First-principles data

GGA-PBEsol gives Ga<sub>2</sub>AlN<sub>3</sub> (space group P3m1) a computed band-gap energy of 2.30 eV. In experiments on Ga2AlN3 (alloy, P63mc), the band gap is 4.09 eV (film, photoluminescence peak).
GGA-PBEsol gives InAlN<sub>2</sub> (space group P3m1) (+0.5% uniaxial strain along [0001]) a computed band-gap energy of 0.89 eV. Measurements on Al0.5In0.5N (alloy, wurtzite, P63mc) find an optical gap of 2.56 eV (film, sputtered on sapphire, degenerate n-type 10^20-10^21 cm-3, Burstein-Moss shifted).
PBE+D3(BJ) predicts that MgZnO2 (space group P3m1) (at 16 GPa) has a computed band-gap energy of 1.50 eV. As measured, MgZnO2 (alloy, P63mc) has a band gap of 4.5 eV (film).
HSE gives Na<sub>3</sub>PS<sub>4</sub> (space group I-42m) a computed band-gap energy of 3.86 eV. Measurements on Na3PS4 (P-421c) find a band gap of 4.05 eV (powder, UV-vis diffuse reflectance).
GGA-PBE gives ZnSiN<sub>2</sub> (space group P2<sub>1</sub>/c) (-0.5% biaxial strain in the (001) plane) a computed band-gap energy of 3.01 eV.
HSE predicts that Sc<sub>2</sub>TaNbO<sub>8</sub> (space group P2) (+6.75% shear strain between [010] and [100]) has a computed band-gap energy of 5.29 eV.
HSE gives YSc<sub>2</sub>InN<sub>4</sub> (space group P2/m) (+2.4% biaxial strain in the (001) plane) a computed band-gap energy of 1.81 eV.
HSE06@PBE gives HfZrS<sub>4</sub> (space group Pmmn) a computed band-gap energy of 1.73 eV.
PBE+D3(BJ) predicts that Mo<sub>2</sub>SSe<sub>2</sub>Te (space group P3m1) (-0.75% biaxial strain in the (0001) plane) has a computed band-gap energy of 0.38 eV.
GGA-PBEsol gives AlBN<sub>2</sub> (space group Cm) (+1.6% biaxial strain in the (100) plane) a computed band-gap energy of 2.65 eV.
LDA gives ScInN<sub>2</sub> (space group P4/mmm) a computed band-gap energy of 0.60 eV.
GGA-PBEsol predicts that K<sub>5</sub>SnAs<sub>3</sub> (space group P2<sub>1</sub>/c) (+0.5% biaxial strain in the (001) plane) has a computed band-gap energy of 0.58 eV.
PBE+D3(BJ) predicts that Cs<sub>2</sub>CdSe<sub>2</sub>O<sub>6</sub> (space group R-3m) has a computed band-gap energy of 4.09 eV.
PBEsol0 gives Sc<sub>2</sub>Ge<sub>2</sub>Se<sub>2</sub>S<sub>3</sub> (space group P3m1) (+1% biaxial strain in the (0001) plane) a computed band-gap energy of 1.91 eV.
HSE06@PBE gives alpha-quartz-type GaAsO4 (space group P3121) (-0.8% uniaxial strain along [11-20]) a computed band-gap energy of 5.14 eV.
LAK gives LaY<sub>2</sub>LuO<sub>6</sub> (space group P3m1) (+3% uniaxial strain along [0001]) a computed band-gap energy of 4.50 eV.
PBE0 gives Cd<sub>2</sub>GaTaAs<sub>4</sub> (space group Pmm2) a computed band-gap energy of 1.13 eV.
HSE06@PBE predicts that Al<sub>6</sub>P<sub>5</sub>As (space group P-4m2) has a computed band-gap energy of 2.12 eV.
GGA-PBE gives β-WB (space group Cmcm) (-0.75% uniaxial strain along [001]) a computed band-gap energy of 0.00 eV. Experiment gives unstrained WB (Cmcm) a band gap of 0 eV (a metal, no gap).
GGA-PBEsol predicts that In<sub>3</sub>Ga<sub>2</sub>AlP<sub>6</sub> (space group Cm) (+2% uniaxial strain along [100], other dimensions held) has a computed band-gap energy of 0.81 eV.
HSE gives rock salt MgSe (space group Fm-3m) a computed band-gap energy of 2.69 eV. Experimentally, MgSe (zinc blende, F-43m) has a band gap of 4.05 eV (300 K).
PBE0@PBE predicts that Sn3ZnO4 (space group Pmm2) (+3% biaxial strain in the (001) plane) has a computed band-gap energy of 2.10 eV.
GGA-PBE predicts that AuIn<sub>2</sub>Sn<sub>2</sub> (space group C2/m) has a computed band-gap energy of 0.00 eV.
HSE predicts that rutile TiO<sub>2</sub> (+1% uniaxial strain along [100]) has a computed band-gap energy of 3.40 eV. When unstrained TiO2 (rutile, P42/mnm) is measured, the band gap is 3.0 eV (bulk).